First-principles data

## Pb2SnTi3O9 (#123), at 2 GPa
PBE results
volume per atom: 12 Å^3/atom

## diamond cubic silicon (#227)
PBE results
compression modulus: 89 GPa
experiment: bulk modulus 100 GPa (single crystal, 298 K, from single-crystal elastic constants)

## MgTiO3 (magnesium titanate) (#140), at 4 GPa
MACE-MPA-0 (machine-learned potential) results
volume per atom: 10 Å^3/atom
experiment: MgTiO3 (R-3) at ambient pressure: volume 10.26 Å³/atom (diffraction)

## face-centered cubic palladium
PW91 results
volume per atom: 15 Å^3/atom
experiment: volume 14.75 Å³/atom (diffraction)

## TaW (#65), uniaxial strain ∥ [100]: +1.5%
PBEsol results
longest W–neighbour distance in the first coordination sphere: 2.795 Å
mean transverse normal strain: -0.506 %

## Sr3Al2Sn2 (#71), +3% isotropic strain within the (001) plane
MACE-MPA-0 (machine-learned potential) results
volume per atom: 33 Å^3/atom
experiment: unstrained Sr3Al2Sn2 (Immm): volume 31.21 Å³/atom (diffraction)

## PbTiO3 (lead titanate) (#99)
GLLB-SC results
remark: doubtful
me*: 0.92 m_e

## D022 titanium trialuminide
r²SCAN results
volume per atom: 16 Å^3/atom

## YSc2N3 (#139), -2.25% isotropic strain within the (110) plane
BLYP results
density of states N(E) averaged over approximately EF ± 0.2 eV: 0.017 states/eV per atom

## ordered W0.5Mo0.5N (#44), uniaxial strain ∥ [010]: +2.4%
PBE results
longest N–neighbour distance in the first coordination sphere: 2.265 Å
mean transverse normal strain: -0.677 %

## LiSbSe2, isolated sheet, strained -1% along both in-plane axes
PBEsol results
remark: without LO-TO splitting
ω_max(Γ): 273 cm⁻¹

## δ-tungsten mononitride (#187), uniaxial strain ∥ [1-100]: -1%
PBEsol results
density of states N(E) averaged over approximately EF ± 0.2 eV: 0.497 states/eV per atom
Fermi velocity averaged over the Fermi surface: 7.243 10⁵ m/s
elastic strain energy: 1.739 meV per atom
tension-positive uniaxial stress: -5.552 GPa

## zinc blende aluminum phosphide (#216), (001) plane strained biaxially by +2%, remaining dimensions unchanged
PBEsol results
min. optical phonon freq. at Γ (imag. as negative): 414.2 cm⁻¹
mean high-frequency relative permittivity: 8.384
direction-averaged n(0): 2.896
ne − no: -0.019
experiment: unstrained AlP (zincblende, F-43m): electronic permittivity 7.6 (300 K), refractive index 3 (298 K)

## Bi2ScAlO6 (P4/mmm)
MACE-MPA-0 (machine-learned potential) results
volume per atom: 12 Å^3/atom

## VSiC2 (#6)
PBE results
density: 3.854 g/cm3
average nearest-neighbor distance: 1.906 Å
length of lattice vector a: 5.492 Å
lattice constant b: 3.125 Å
unit-cell edge length c: 12.93 Å
β (conventional cell): 90.19 °

## Li6ZnO4 (#137), +0.5% isotropic strain within the (001) plane
rigid-ion Morse (force field) results
volume per atom: 9 Å^3/atom

## L12 NiPt3 (#221), -3.6% isotropic strain within the (110) plane
PBE results
density: 18.77 g/cm3
average nearest-neighbor distance: 2.641 Å
d_min(Pt–first shell): 2.641 Å
longest Pt–neighbour distance in the first coordination sphere: 2.888 Å

## FeSi-type RuSi (P213)
PBE results
Poisson's ratio (Hill): 0.292
isotropic aggregate VP: 6.502 km/s
speed of sound (shear waves, polycrystal): 3.525 km/s
elastic-constant Debye temperature TD: 494.7 K

## Rb2YAuCl6 (Fm-3m)
SevenNet-0 (machine-learned potential) results
volume per atom: 31 Å^3/atom

## Ga2O3 (gallium oxide) (#115)
LDA+U results
calculated energy band gap: 0.0 eV
experiment: Ga2O3 (C2/m): band gap 4.9 eV (bulk)

## Mn2AsPO6, isolated sheet
HSE03 results
remark: not the ground state
calculated energy band gap: 3.0 eV

## MgCd4Se2Te3 (#119), +1.5% strain along the [110] axis, no transverse cell relaxation
PBEsol results
calculated energy band gap: 0.7 eV

## CsCl-type PdAl, -1% isotropic strain within the (110) plane
PBEsol results
calculated energy band gap: 0.0 eV

## MnSe (manganese selenide) (#119)
PBE results
calculated energy band gap: 1.3 eV
experiment: MnSe (NaCl type, Fm-3m): band gap 2.5 eV